1. Al7P3Sb4 (C2): DFT (PBE) hole mass (harmonic mean over directions) 0.285 m_e
2. monoclinic ordered Ga₀.₄Al₀.₆Sb (Cm), neutral aluminum antisite on the gallium site (site 2 of 2), 30-atom supercell, referenced to the pure elements: r2SCAN meta-GGA (remark: doubtful: it includes the strain energy of another functional's geometry) formation energy -0.08 eV
3. B1 indium nitride, zirconium at the indium position, 1/16 substitution: PET-OMat-S (machine-learned potential) substitution energy -3.93 eV
4. gamma-GaSe (R3m), under +2% of biaxial strain in the (0001) plane: PBE+D3(BJ) lattice constant a 3.855 Å, lattice constant c 23.49 Å [experiment: unstrained GaSe (3-layer polytype, R3m): a = 3.755, c = 23.92 Å]
5. monoclinic Ta₅NbC₆ (C2/m), (010) slab, 4.8-Å-thick slab: DFT (PBE) mean distance to the nearest neighbour 2.182 Å, distance between the film's outermost nuclei 3.195 Å, shortest distance between two atoms 2.123 Å
6. CdI2-type palladium ditelluride, (101̄0) slab, 17.5-Å-thick slab: DFT (PBE) (remark: doubtful: it includes the strain energy of another functional's geometry) surface energy 0.35 J/m²
7. SnGeO4 (Cmmm), (010) surface, 9.8 Å film: rigid-ion Morse (force field) surface energy 1.95 J/m²
8. 2H-tungsten ditelluride (P6₃/mmc), sheet, N = 2 layers: HSE06@PBE calculated smallest direct gap 1.589 eV
9. beta-Sn3N4 (P63/m), (0001) surface, 6.9 Å film: DFT (PBE) surface energy 1.48 J/m²
10. I-Cu2WS4 (I-42m), sheet, 2 layers: HSE03 calculated smallest direct gap 2.687 eV
11. tetragonal germania (P4₃2₁2), (001) slab, 5.5-Å-thick slab: HSE06@PBE ionization potential 9.53 eV
12. In5AlSb6 (Pm): DFT-LDA volume 32.9 Å³ per atom
13. monoclinic YGa₄AlN₆ (Cm), neutral missing gallium atom (site 2 of 2), 36-atom supercell, referenced to the pure elements: r2SCAN meta-GGA formation energy 7.49 eV
14. monoclinic ordered Cd₀.₅Zn₀.₅Te (Cm), (010) slab, 6.6-Å-thick slab: r2SCAN meta-GGA surface energy 0.30 J/m²
15. orthorhombic LaAu (Cmcm), (010) slab, 11.4-Å-thick slab: r2SCAN meta-GGA density of states within about 0.2 eV of the Fermi level 0.908 states/eV per atom
16. hexagonal MnFe₃ (P6̄m2), (112̄0) slab, 4.9-Å-thick slab: DFT-LDA (remark: doubtful: it includes the strain energy of another functional's geometry) surface energy 4.63 J/m²
17. hexagonal sodium arsenide (P6₃/mmc), neutral sodium antisite on the arsenic site, cell size N_atoms = 24: DFT (PBEsol) mean outward shift of the defect site's first shell of neighbours 0.152 Å, largest shift of a host atom 0.190 Å
18. LiRuGa2 (Fm-3m), (110) surface, 4.3 Å film: r2SCAN meta-GGA (remark: doubtful: it includes the strain energy of another functional's geometry) surface energy 1.00 J/m²
19. trigonal TaSiC₂ (P3m1), neutral missing tantalum atom, 36-atom supercell, referenced to the pure elements: r2SCAN meta-GGA formation energy 2.53 eV
20. rhombohedral Ni₂AuAlSb₂ (R3m), tin at the antimony position (4-fold site), 1/8 substitution: DFT (PBEsol) lattice constant a 4.168 Å, lattice constant c 20.93 Å, mean distance from the doped site to its 4 nearest neighbours 2.547 Å, change in volume per atom -0.123 %
21. cubic cesium hexabromoselenate (Fm3̄m), (111) slab, 18.5-Å-thick slab: HSE06@PBE ionization potential 6.77 eV
22. monoclinic ZrMoSe₄ (Cm), sheet, 1 monolayer: PBE+D3(BJ) density of states within about 0.2 eV of the Fermi level 0.562 states/eV per atom
23. gallium arsenide, iron at the gallium position, 1/16 substitution: r2SCAN meta-GGA lattice constant a 5.667 Å, mean distance from the doped site to its 4 nearest neighbours 2.427 Å, change in volume per atom -0.101 %
24. orthorhombic AlCu (Pmmn), (001) slab, 20.7-Å-thick slab: PBE+D3(BJ) density of states within about 0.2 eV of the Fermi level 0.322 states/eV per atom